First-principles data

Measurements on unstrained Li2CO3 (monoclinic, C2/c) find a static permittivity of 4.9 (at 166 kHz). We ran GGA-PBE on zabuyelite (Li2CO3) (C2/c) (-2.25% biaxial strain in the (100) plane, other dimensions held) and found that its static dielectric constant is 5.4.

As measured, CaS (Fm-3m) has a static permittivity of 9.3. We ran GGA-PBEsol on rocksalt CaS and found that its static dielectric constant is 11.6.

When ZnGeN2 (Pna21) (lattice parameters set to ZnSiN2 values) is calculated with GGA-PBEsol, the static dielectric constant is 9.1.

Experiment gives unstrained ZnS (F-43m) a static permittivity of 8.9 (300 K, oscillator fit to infrared reflectivity). We ran GGA-PBEsol on cubic ZnS (uniaxial [111] strain of +2%, laterally clamped) and found that its static dielectric constant is 9.2.

Experiment gives GaS (P63/mmc) a static permittivity of 8.63 (average over crystal directions). We ran PBE+D3(BJ) on β-GaS and found that its static dielectric constant is 8.9.

When high-temperature tetragonal NbPO5 is calculated with GGA-PBEsol, the static dielectric constant is 11.9.

We ran GGA-PBEsol on hexagonal InGaO3 (P63/mmc) and found that its static dielectric constant is 12.6.

When TiSiC2 (R3m) (+2% biaxial strain in the (0001) plane, other dimensions held) is calculated with r²SCAN, the static dielectric constant is 18.2.

Experiment gives SiO2 (P41212) a static permittivity of 3.81 (cristobalite, ceramic, microwave frequency). When low cristobalite (SiO2) is calculated with GGA-PBEsol, the static dielectric constant is 4.0.

In the lab, MgO (Fm-3m) shows a static permittivity of 9.65 (periclase, at 1 MHz). We ran PBE+D3(BJ) on MgO and found that its static dielectric constant is 9.8.

When unstrained BaZrO3 (Pm-3m) is measured, the static permittivity is 43 (ceramic, at 1 MHz). We ran GGA-PBEsol on cubic BaZrO3 (Pm-3m) (lattice parameters set to PbZrO3 values) and found that its static dielectric constant is 60.6.

In experiments on unstrained AlSb (F-43m), the static permittivity is 12.04. When AlSb (ε_[110] = -0.8%, uniaxial) is calculated with GGA-PBEsol, the static dielectric constant is 13.2.

We ran PBE+D3(BJ) on Ge2CO2 (I-4m2) (-0.5% biaxial strain in the (001) plane) and found that its static dielectric constant is 8.9.

We ran PBE+D3(BJ) on SnCl4 (P2/c) and found that its static dielectric constant is 7.7.

Measurements on unstrained Ba0.5Sr0.5TiO3 (alloy, Pm-3m) find a static permittivity of 1994 (ceramic, 298 K, at 100 MHz). We ran r²SCAN on BaSrTi2O6 (Cm) ((001) in-plane biaxial strain of +1.5%) and found that its static dielectric constant is 81.4.

When Li2PdO2 (Immm) ((100) in-plane biaxial strain of +3%) is calculated with GGA-PBE, the static dielectric constant is 12.2.

When LaSF (P4/nmm) is calculated with GGA-PBEsol (remark: doubtful), the static dielectric constant is 17.3.

We ran GGA-PBE on K2PtC2 (P-3m1) (remark: doubtful) and found that its static dielectric constant is 13.9.

In the lab, unstrained ZnTe (zincblende, F-43m) shows a static permittivity of 10.4. When ZnTe (biaxially strained by +1.6% in the (001) plane, cell otherwise fixed) is calculated with GGA-PBEsol (remark: doubtful), the static dielectric constant is 12.1.

Experimentally, InP (F-43m) has a static permittivity of 12.6 (zincblende, 300 K). We ran DFT-LDA on InP (remark: doubtful) and found that its static dielectric constant is 14.9.

When cubic LaOF (F-43m) is calculated with GGA-PBEsol, the static dielectric constant is 15.8.

When ordered Ge1.5Si1.5N4 (P-6) is calculated with GGA-PBE, the static dielectric constant is 9.1.

We ran GGA-PBEsol on ScZnInO4 (R3m) ((0001) in-plane biaxial strain of +2%) and found that its static dielectric constant is 14.3.

We ran GGA-PBEsol on Al4PAs2Sb (Pm) (remark: doubtful) and found that its static dielectric constant is 12.1.

When 3R-WS2 (R3m) is calculated with r²SCAN+D3(BJ), the static dielectric constant is 10.8.

We ran GGA-PBEsol on ordered Ge0.5Si0.5O2 (Cmmm) (ε_[010] = +1%, uniaxial) and found that its static dielectric constant is 12.8.

Experiment gives unstrained LiH (Fm-3m) a static permittivity of 12.9 (table mostly at 300 K). We ran GGA-PBEsol on LiH (Fm-3m) (+2% biaxial strain in the (001) plane) and found that its static dielectric constant is 15.4.

We ran DFT-LDA on CsCaH3 (Pm-3m) (+2% biaxial strain in the (111) plane) and found that its static dielectric constant is 9.8.

When InGa4AlP6 (R3) is calculated with r²SCAN+D3(BJ), the static dielectric constant is 11.0.

We ran GGA-PBE on Mg2ZrO4 (Fd-3m) and found that its static dielectric constant is 10.1.

When ordered Sn0.5Si0.5O2 (Cmmm) ((100) in-plane biaxial strain of -0.8%) is calculated with GGA-PBE, the static dielectric constant is 13.1.

In experiments on unstrained Si2N2O (Cmc21), the static permittivity is 4.8 (ceramic, at 10 GHz). We ran GGA-PBEsol on Si2N2O (Cmc21) (+2% uniaxial strain along [001]) and found that its static dielectric constant is 6.3.